LiPaTiS<sub>4</sub> [Imma] was studied in DFT (r2SCAN), where its volume equals 21.8 Å³/atom.
Within r²SCAN+rVV10, C<sub>22</sub>H<sub>34</sub>N<sub>2</sub>Ni<sub>2</sub>O<sub>20</sub> [P-1] is found to have a volume of 8.6 Å³/atom.
MgPdCuGe [F-43m] was studied in DFT (r2SCAN), where its volume equals 14.6 Å³/atom.
CaCdSi<sub>2</sub>O<sub>6</sub> [P-1] was studied in DFT (r2SCAN), where its volume equals 13.0 Å³/atom.
Within r²SCAN+rVV10, RbPb2LaCl8 [Pmmm] is found to have a volume of 29.1 Å³/atom.
Ba<sub>3</sub>Sr<sub>2</sub>Al<sub>5</sub>Sn [P-6m2] was studied in DFT (r2SCAN), where its volume equals 31.1 Å³/atom.
Pb<sub>2</sub>Bi<sub>2</sub>Te<sub>4</sub>S [P-3m1] was studied in r²SCAN+rVV10, where its volume equals 32.8 Å³/atom.
Y<sub>4</sub>RhSb [P2<sub>1</sub>/m] was studied in DFT (r2SCAN), where its volume equals 27.3 Å³/atom.
Within DFT (r2SCAN), Sr12Ag6In [Im-3] is found to have a volume of 37.4 Å³/atom.
Within r²SCAN+U, Cs2NaPu3O12 [R-3m] is found to have a volume of 18.2 Å³/atom.
Mg4Pt3Au [P4/mmm] was studied in DFT (r2SCAN), where its volume equals 15.9 Å³/atom.
Within DFT (r2SCAN), Sc6RhSe2 [P-62m] is found to have a volume of 20.0 Å³/atom.
Within DFT (r2SCAN), Sn3AsS2 [I4/mmm] is found to have a volume of 24.4 Å³/atom.
Ca<sub>2</sub>Rh<sub>3</sub>As<sub>2</sub> [C2/m] was studied in DFT (r2SCAN), where its volume equals 18.6 Å³/atom.
Within DFT (r2SCAN), BiPtO<sub>3</sub> [P2<sub>1</sub>/m] is found to have a volume of 13.2 Å³/atom.
Within r²SCAN+U, InAlVF<sub>6</sub> [P312] is found to have a volume of 15.8 Å³/atom.
ScNpO<sub>4</sub> [Cmmm] was studied in r²SCAN+U, where its volume equals 13.3 Å³/atom.
Within DFT (r2SCAN), LaPdAlN [P4/nmm] is found to have a volume of 17.5 Å³/atom.
Within DFT (r2SCAN), AgPtBr2F4 [C2/m] is found to have a volume of 17.9 Å³/atom.
Within DFT (r2SCAN), RbKCu2F8 [I-4] is found to have a volume of 14.8 Å³/atom.
Ag5Al2 [Immm] was studied in DFT (r2SCAN), where its volume equals 16.7 Å³/atom.
SrCu<sub>2</sub>Zn [R3m] was studied in DFT (r2SCAN), where its volume equals 20.7 Å³/atom.
Within r²SCAN+rVV10, K<sub>2</sub>CaZn<sub>2</sub>Se<sub>4</sub> [C2/m] is found to have a volume of 26.2 Å³/atom.
Within DFT (r2SCAN), HfPd5 [C2/m] is found to have a volume of 15.6 Å³/atom.
MoF<sub>5</sub> [Pbcm] was studied in r²SCAN+U+rVV10, where its volume equals 14.5 Å³/atom. As measured, MoF5 (C2/m) has a volume of 14.65 Å³/atom (diffraction).
La<sub>2</sub>PtSn [Amm2] was studied in DFT (r2SCAN), where its volume equals 28.9 Å³/atom.
Within r²SCAN+rVV10, Cs<sub>4</sub>TlCa<sub>3</sub>Br<sub>12</sub> [Im-3m] is found to have a volume of 36.9 Å³/atom.
Within r²SCAN+U, CoPdIrO<sub>6</sub> [P-31c] is found to have a volume of 10.7 Å³/atom.
YFe2BC [Cmcm] was studied in DFT (r2SCAN), where its volume equals 11.9 Å³/atom.
Within r²SCAN+rVV10, RbAuBr3 [C2/m] is found to have a volume of 32.4 Å³/atom. As measured, RbAuBr3 (C2/m) has a volume of 33.93 Å³/atom (diffraction).
Within DFT (r2SCAN), Sr<sub>2</sub>Ni<sub>2</sub>In [Immm] is found to have a volume of 23.7 Å³/atom.
Rb<sub>3</sub>TlNp<sub>2</sub>Te<sub>6</sub> [C2/m] was studied in r²SCAN+rVV10, where its volume equals 38.8 Å³/atom.